Calculated properties

tetragonal MoWN₂ (space group No. 123) by SevenNet-l3i5 (machine-learned potential) => atomic volume 10 Å³/atom
trigonal Al₃P₂As (space group No. 156) by PET-OMAD-S (machine-learned potential) => atomic volume 21 Å³/atom
rhombohedral MgAl (space group No. 166) by PET-MAD-S 1.6 (machine-learned potential) => atomic volume 19 Å³/atom
calcite-type gallium orthoborate (space group No. 167), (0001)-plane biaxial strain: -1.5% by PBE => atomic volume 9 Å³/atom [experimental value: unstrained GaBO3 (R-3c): volume = 8.53 Å³/atom (100 K, diffraction)]
defect chalcopyrite HgGa2Se4 (space group I-4), -1% biaxial strain in the (110) plane by PET-MAD-S 1.6 (machine-learned potential) => atomic volume 26 Å³/atom
orthorhombic BaSrZr₂O₆ (space group No. 25), (001)-plane biaxial strain: -0.75% by MACE-MPA-0 (machine-learned potential) => atomic volume 15 Å³/atom
HfZr3O8 (space group C2/c) by MACE-MPA-0 (machine-learned potential) => atomic volume 12 Å³/atom
rhombohedral nickelous oxide (space group No. 166), under uniaxial strain of -1.2% in the [0001] direction by MACE-MPA-0 (machine-learned potential) => atomic volume 10 Å³/atom [experimental value: unstrained NiO (Fm-3m): volume = 9.08 Å³/atom (diffraction)]
GaAl5P3As3 (space group Cm) by GFN1-xTB (tight binding) => atomic volume 22 Å³/atom
tetragonal MgZnO₂ (space group No. 122), (100)-plane biaxial strain: +1% by PBEsol => atomic volume 12 Å³/atom
orthorhombic potassium metasilicate (space group No. 36) by PBEsol => atomic volume 17 Å³/atom [experimental value: K2SiO3 (P21/c): volume = 16.80 Å³/atom (diffraction)]
AlB3As4 (space group Pmm2) by PBE+D3(BJ) => atomic volume 19 Å³/atom